DFT results

formula & space group & case & method & remark & result & experiment \\
\hline
CdI2-type IrTe$_2$ & - & - & LDA+SOC & - & density of states within about 0.2 eV of the Fermi level 0.570 states/eV per atom; mean Fermi velocity 5.217 10⁵ m/s & - \\
Ti$_2$Pb$_3$S$_7$ & I4/mmm, No. 139 & in the unit cell of Pb$_3$Zr$_2$S$_7$ & DFT-PBEsol & - & density of states within about 0.4 eV of the Fermi level 0.234 states/eV per atom & - \\
Pb2TiSnO6 & I4mm & +2% uniaxial strain along [100], other dimensions held & DFT-PBEsol & - & energy relative to the unstrained cell 3.673 meV/atom; uniaxial stress, positive in tension 4.983 GPa & - \\
Ni$_2$KSe$_2$ & I4/mmm, No. 139 & -2% isotropic strain within the (001) plane & PET-MAD-S 1.6 (machine-learned potential) & without LO-TO splitting & highest zone-center phonon 223 cm-1 & - \\
PbSnSSe & R3m & +6.75% shear strain between [1-100] and [0001] & PET-OMat-S (machine-learned potential) & - & energy relative to the unstrained cell 13.09 meV/atom; shear stress 2.354 GPa & - \\
NaCl-type HfC & - & - & DFT-PBE & without LO-TO splitting & highest zone-center phonon 432 cm-1 & - \\
NiAs-type TiSb & P6$_3$/mmc, No. 194 & - & DFT (LDA) & - & density of states within about 0.2 eV of the Fermi level 0.918 states/eV per atom; mean Fermi velocity 2.465 10⁵ m/s & - \\
ZrO2 & P42/nmc & -0.75% biaxial strain in the (110) plane & DFT-PBE & without LO-TO splitting & highest zone-center phonon 627 cm-1 & unstrained ZrO2 (tetragonal, P42/nmc): highest zone-centre phonon = 648 cm⁻¹ (powder, Raman spectroscopy) \\
PbSi$_7$C$_8$ & P3m1, No. 156 & under an applied pressure of 4 GPa & DFT (LDA) & - & volume 10.8 Å³/atom & - \\
ordered FeGe$_{0.5}$Si$_{0.5}$ & P$\bar{6}$m2, No. 187 & +3% isotropic strain within the (0001) plane & DFT (r2SCAN) & - & calculated band gap 0.00 eV & - \\
anti-CdI2-type W$_2$C & - & - & LAK & - & calculated band gap 0.00 eV & W2C (orthorhombic, Pbcn): band gap = 0 eV (metallic, no gap) \\
CrAuTe$_2$ & P$\bar{3}$m1, No. 164 & -1% isotropic strain within the (11$\bar{2}$0) plane & PET-OMat-S (machine-learned potential) & - & volume 23.5 Å³/atom & - \\
α-NaS & - & -1% isotropic strain within the (0001) plane & PET-OMAD-S+D3(BJ) (machine-learned potential) & - & volume 20.5 Å³/atom & unstrained NaS (R-3m): volume = 26.23 Å³/atom (diffraction) \\
SnSSe & P$\bar{3}$m1, No. 164 & +0.5% isotropic strain within the (0001) plane & PBE+D3(BJ) & - & volume 24.1 Å³/atom & - \\
ordered Ge$_{0.4}$Si$_{0.6}$ & Cm, No. 8 & -3% (010) biaxial strain, out-of-plane dimension fixed & DFT-PBEsol & doubtful: the gap is so narrow that the bands may be crossed or inverted & calculated band gap 0.03 eV & - \\
GeSiCSn & Pmm2, No. 25 & - & DFT-PBE & - & density of states within about 0.2 eV of the Fermi level 0.318 states/eV per atom; mean Fermi velocity 7.645 10⁵ m/s & - \\